First-principles data

At the DFT-LDA level, a neutral N vacancy in rock-salt TiN (space group Fm-3m) (54-atom cell, Ti-rich) shows a formation energy of -1.0 eV.

At the r²SCAN+rVV10 level, a HfN2Ti(110) slab (space group #123) (thickness t = 8.7 Å) shows a work function of 2.2 eV.

According to PBE+D3(BJ), a 2D form of SeTeTi (space group #160) (1-layer) has a mean distance to the nearest neighbour of 2.630 Å, a height between the outermost atoms of 3.405 Å and a lattice constant a of 3.562 Å.

At the DFT-LDA level, Ge substituting for Sb in In3P2Sb (space group P3m1) (under +2% of biaxial strain in the (0001) plane ({111} on the underlying cubic axes), 1 in 4) (remark: doubtful: the moment doesn't fit the electron count, so bands are partly filled on this k-mesh) shows a net spin moment of the cell of 0.622 μB and a largest spin moment on one atom of 0.151 μB.

At the r2SCAN meta-GGA level, a 2D form of AlGaIn4Se3Te3 (remark: doubtful) shows an electron affinity of 3.8 eV.

At the PBE+D3 level, Mg2SnSiN4 (space group I-4) (remark: doubtful: it includes the strain energy of another functional's geometry) shows a formation energy of -0.8 eV/atom.

At the vdW-DF2 level, neutral antisite S on the Pd sublattice in a sheet of PdS2 (24-atom cell, S-rich growth conditions) (remark: doubtful: it includes the strain energy of another functional's geometry) shows a formation energy of 0.9 eV.

According to r²SCAN+rVV10, 2H-SnS2 (space group P-3m1) has a hole mass (harmonic mean over directions) of 0.881 m_e.

According to optB86b-vdW, Ir2PtPd2Ni3Si4 (space group Pm) (remark: doubtful: it includes the strain energy of another functional's geometry) has an energy of mixing from Pt3Pd2Ni3Si4 and Ir3Pd2Ni3Si4 in the Pm structure of -10.25 meV/atom.

At the DFT (PBE) level, InAlAsSb (space group P3m1) (remark: doubtful: it includes the strain energy of another functional's geometry) shows a formation energy of -0.2 eV/atom.

At the DFT (PBE) level, Al5GaN6 (space group #8) shows a lattice constant a of 11.50 Å, a lattice constant b of 3.146 Å and a lattice constant c of 7.438 Å.

According to DFT (PBE), an Al3CuPt(11-20) slab (space group #156) (thickness t = 4.2 Å) has a density of states within about 0.2 eV of the Fermi level of 0.383 states/eV per atom.

At the DFT (PBE) level, P-site Ni in rock salt PSn (space group #225) (substituted fraction x = 1/16) (remark: doubtful: it includes the strain energy of another functional's geometry) shows a substitution energy of 0.4 eV.

According to DFT (PBE), Fe2NiRu (space group #123) has a formation energy of 0.1 eV/atom.

At the DFT (PBE) level, zinc-blende GaP (space group F-43m) shows a volume of 21 Å³/atom. In experiments on it, the volume is 20.24 Å³/atom (diffraction).

At the DFT-LDA level, a neutral Ge vacancy (site 1 of 3) in Ge3Si3N8 (space group Pm) (28-atom cell) shows a mean outward shift of the defect site's first shell of neighbours of -0.054 Å and a largest shift of a host atom of 0.169 Å.